Task: estimate the DFT-PBEsol result for rhombohedral ZnSiN2 in R-3m, No. 166 ((0001) plane strained biaxially by -0.8%).
Answer: bulk modulus B 267 GPa

Task: estimate the DFT-PBEsol result for trigonal CsRb2Cl3 in P-3m1, No. 164.
Answer: bulk modulus B 19 GPa

Q: What does DFT-PBEsol give for tetragonal TaNbC2 in P-4m2, No. 115?
A: The bulk modulus B is 228 GPa.

Task: estimate the DFT-r2SCAN result for cubic WPtGe2 in Fm-3m, No. 225.
Answer: bulk modulus B 199 GPa

Q: What does DFT-PBEsol give for tetragonal RuRh in P4/mmm, No. 123?
A: The bulk modulus B is 323 GPa.

Q: What does PET-OMAD-S (machine-learned potential) give for Zn2TeS in P-4m2?
A: The bulk modulus B is 60 GPa.

Q: What does DFT-PBEsol give for tetragonal YVO4 in I41/amd, No. 141?
A: The bulk modulus B is 138 GPa.
When it is measured, the bulk modulus is 130 GPa (powder, high-pressure X-ray diffraction in nitrogen).

Q: What does DFT-PBEsol give for ZnTe?
A: The bulk modulus B is 51 GPa.
Measurements on ZnTe (F-43m) find a bulk modulus of 51 GPa.

Task: estimate the PET-OMAD-S (machine-learned potential) result for Ga2PN in P3m1.
Answer: bulk modulus B 108 GPa

Q: What does PET-OMAD-S (machine-learned potential) give for orthorhombic YScB4 in Pmmm, No. 47?
A: The bulk modulus B is 165 GPa.

Q: What does PET-OMAD-S (machine-learned potential) give for rhombohedral SnN3 in R-3m, No. 166?
A: The bulk modulus B is 99 GPa.

Task: estimate the PET-OMAD-S (machine-learned potential) result for rock-salt PbTe.
Answer: bulk modulus B 39 GPa
Experiment gives PbTe (Fm-3m) a bulk modulus of 41 GPa (rock-salt).

Task: estimate the DFT-PBEsol result for hexagonal HfMoN2 in P-6m2, No. 187.
Answer: bulk modulus B 312 GPa

Task: estimate the DFT-PBEsol result for rhombohedral NaInSe2 in R-3m, No. 166.
Answer: bulk modulus B 42 GPa

Task: estimate the PET-OMAD-S (machine-learned potential) result for ilmenite-type ZnTiO3 in R-3, No. 148.
Answer: bulk modulus B 184 GPa

Q: What does DFT-PBEsol give for Al2SbP in P-4m2?
A: The bulk modulus B is 67 GPa.